DFT results

1. InGa2Al5N8 (space group P-4m2, tetragonal): DFT (PBEsol) computed largest spacing between adjacent energy levels near the Fermi level 2.420 eV, computed ε(lowest unoccupied) − ε(highest occupied) 2.420 eV
2. BaYNO (space group Pca21), (100) surface, 7.1 Å film: mBEEF ionization energy 2.8 eV
3. SrGa6 (space group P4/mmm), Si substituting for Ga (3-fold site), 1 in 24: HISS average DOS within approximately ±0.4 eV of the Fermi level 0.224 states/eV per atom
4. PbO2(100) slab (space group Pnnm, orthorhombic), 12.5 Å slab: r2SCAN meta-GGA electron affinity (EA) 7.5 eV
5. Mg2CoBr6 (space group P-31m), sheet, 1 layer: rev-vdW-DF2 electron affinity (EA) 6.0 eV
6. GeSbTe3 (space group R-3, rhombohedral), 2D slab, 1-layer-thick film: r2SCAN+D3(BJ)-ATM energy of cleavage 0.3 J/m2
7. SnPtO4 (space group C2/m, monoclinic), 2D slab, 3 layers thick: r2SCAN+rVV10 (remark: doubtful) m_e* 0.70 m_0
8. Mo2V2S3Se5 (space group Pm, monoclinic): r2SCAN+rVV10 cell length a 5.658 Å, unit-cell edge length b 3.261 Å, c 12.55 Å
9. Co2NiAg(100) slab (space group I4/mmm, tetragonal), 5.4 Å slab: DFT (PBEsol) average DOS within approximately ±0.2 eV of the Fermi level 1.573 states/eV per atom, spin polarization P close to the Fermi level -76.05 %, largest local magnetic moment (spin contribution) 1.916 μB
10. Na4TlI5(010) slab (space group Immm, orthorhombic), 13.2 Å slab: HSE06 hybrid DFT electron affinity (EA) 1.9 eV
11. infinite-layer SrCuO2 (space group P4/mmm, tetragonal), iridium on the strontium site (Ir_Sr), 1 out of 8: r2SCAN+D3(BJ) average DOS within approximately ±0.4 eV of the Fermi level 0.157 states/eV per atom
12. La3NTeSe(110) slab (space group P21/m, monoclinic), 3.8 Å slab: DFT (PBEsol) electron work function 2.9 eV
13. Ag3SiTe4 (space group Pmn21), (010) surface, 7.6 Å film: r2SCAN meta-GGA average DOS within approximately ±0.2 eV of the Fermi level 0.324 states/eV per atom
14. NiAs-type MgTe, phosphorus on the magnesium site (P_Mg), 1 out of 24: BLYP (remark: doubtful: it includes the strain energy of another functional's geometry) energy of substitution 3.8 eV
15. Ba2IrCu (space group R3m, rhombohedral), neutral iridium-site vacancy (V_Ir), pure-element reservoirs, 28-atom supercell: r2SCAN meta-GGA formation enthalpy 0.8 eV
16. In5NP4 (space group R3m), (11-20) surface, 6.1 Å film: r2SCAN meta-GGA ionization energy 5.3 eV
17. Ta2MnFe(110) slab (space group Fm-3m, cubic), 4.3 Å slab: mBEEF average DOS within approximately ±0.2 eV of the Fermi level 0.871 states/eV per atom, spin polarization P close to the Fermi level -27.16 %, largest local magnetic moment (spin contribution) 2.829 μB
18. Yb5Si3 (space group P63/mcm, hexagonal): r2SCAN meta-GGA (remark: doubtful) ΔH_f -0.6 eV/atom; vs lab value: formation enthalpy -386.4 kJ/mol (298 K, Knudsen effusion mass spectrometry and weight loss)
19. W4Mn (space group I4/m), (100) surface, 6.9 Å film: HSE06 hybrid DFT magnetization M 0.7 Bohr magnetons per atom
20. Ba3HfTi2O9 (space group P-3m1, trigonal), gallium on the titanium site (Ga_Ti), 1 out of 6: r2SCAN+D3(BJ) (remark: doubtful) total spin magnetic moment of the cell 1 μB
21. BaSr2Mg2As4 (space group C2/m, monoclinic): r2SCAN meta-GGA ΔH_f -1.2 eV/atom
22. FrCdCl3 (space group Pm-3m, cubic), zinc on the cadmium site (Zn_Cd), 1 out of 8: r2SCAN meta-GGA energy of substitution 0.4 eV
23. Cd2Zn3S2Se3 (space group Imm2, orthorhombic), antimony on the zinc site (Sb_Zn) (next to 2 S and 2 Se), 1 out of 9: r2SCAN+D4 computed largest spacing between adjacent energy levels near the Fermi level 1.014 eV, computed ε(lowest unoccupied) − ε(highest occupied) 0.000 eV
24. Ir7Rh2(0001) slab (space group P-31m, trigonal), 13.2 Å slab: BEEF-vdW (remark: doubtful: it includes the strain energy of another functional's geometry) γ_surf 2.3 J/m2